Simulation summary

When Nb3WPt4Si4 (space group Pm) is calculated with PET-OMat-S (machine-learned potential), the formation energy is -0.69 eV/atom.
When KMoO6Os (space group P312, #149) is calculated with HSE06, the largest on-site spin moment is 2.166 μ_B.
We ran PBEsol on As2Ga3P (space group I-4m2, #119) and found that its lowest q = 0 optical phonon frequency ν_opt (minus sign if imaginary) is 71.93 cm⁻¹.
We ran PBEsol on Al5Ga2P7 (space group R3m, #160) (uniaxial strain ε = -1% along [11-20]) and found that its hole effective mass mh* harmonically averaged over directions is 0.336 m₀, its E_strained − E_unstrained is 0.848 meV/atom and its σ (uniaxial, tension positive) is -1.297 GPa.
We ran PBEsol+U on wurtz-stannite Cu2FeS4Si (spiral magnetic structure, 90° turn angle) (remark: doubtful) and found that its relative energy ΔE (FM start = 0) is -11.01 meV per Fe atom.
We ran SOGGA on PbSn2ZnSe4 (space group P4mm) and found that its volume is 24.7 Å^3/atom.
We ran HSE12 on La4BiAs2Te (space group P2/m) and found that its volume is 32.1 Å^3/atom.
When AlBi4InSe8 (space group P2/m, #10) (uniaxial strain ε = +2% along [100]) is calculated with PBEsol+D3(BJ), the average DOS within approximately ±0.4 eV of the Fermi level is 0.377 states/eV per atom.
We ran LDA on AgF3Hg (space group Pm-3m, #221) and found that its average DOS within approximately ±0.2 eV of the Fermi level is 0.191 states/eV per atom.
We ran r2SCAN+D3(BJ)-ATM on C8H7BrO2 (space group P-1, #2) (remark: doubtful) and found that its CBM effective mass is 6.33 m₀.
We ran LDA on BiOPSr4 (space group I4mm, #107) and found that its computed minimum direct energy gap is 0.973 eV.
When Ir5Nb2Ta2 (space group Immm, #71) is calculated with PET-OMat-S (machine-learned potential), the K0 is 259 GPa.
We ran r2SCAN-L on ordered Zr0.75Ti0.25S2 (space group P-43m, #215) and found that its formation energy is -1.46 eV/atom.
We ran LDA on Pt3NiGe4 (space group Pm) and found that its average DOS within approximately ±0.2 eV of the Fermi level is 0.316 states/eV per atom.
When Mg2O7SrTi2 (space group P1, #1) (ordering with Cm symmetry, 67% of pairs unlike) is calculated with r2SCAN, the volume is 11.3 Å^3/atom.
We ran r2SCAN on titanium dioxide (space group P6_222, #180) (starting from the P6222 structure) and found that its computed energy gap is 3.87 eV. Experiment gives TiO2 (phase not stated) a band gap of 3.2 eV.
When ordered GaSe0.75S0.25 (space group P6_3mc, #186) (uniaxial strain ε = +2.4% along [1-100]) is calculated with r2SCAN+D3(BJ), the lattice parameter a is 3.774 angstrom, the cell length c is 31.63 angstrom, the crystallographic density Dx is 4.733 g cm⁻³, the mean nearest-neighbour (NN) spacing is 2.423 angstrom, the smallest first-neighbour distance of selenium is 2.448 angstrom and the longest Se–X distance (X = first-shell neighbor) is 2.466 angstrom.
We ran HSE06 on AlGaIn4Pd2 (space group P-6m2, #187) (remark: doubtful: it includes the strain energy of another functional's geometry) and found that its formation energy is -0.28 eV/atom.
When AsS2Sb2 (space group C2/m, #12) (+1.5% (100) biaxial strain) is calculated with rVV10, the E_strained − E_unstrained is 2.523 meV/atom and the average in-plane stress (tensile positive) is 1.035 GPa.
When orthorhombic calcium zirconate (+2.4% (010) biaxial strain) is calculated with HSE06, the longest Zr–X distance (X = first-shell neighbor) is 2.137 angstrom and the lattice strain perpendicular to the (010) planes is -1.313 %.
We ran BEEF-vdW on PdPbS (space group Pca21) (on the lattice of PdSnS) and found that its average DOS within approximately ±0.4 eV of the Fermi level is 0.304 states/eV per atom.
When NbV5 (space group Cmmm, #65) is calculated with MACE-MPA-0 (machine-learned potential) (remark: without LO-TO splitting), the highest optical phonon frequency at Γ is 265 cm⁻¹.
When AlLa2Rh3 (space group R-3m, #166) is calculated with M06-SX, the average DOS within approximately ±0.2 eV of the Fermi level is 0.211 states/eV per atom.
When spinel trinickel tetrasulfide (P = 12 GPa) is calculated with PBEsol, the volume is 13.4 Å^3/atom. In experiments on Ni3S4 (Fd-3m) at ambient pressure, the volume is 16.05 Å³/atom (diffraction).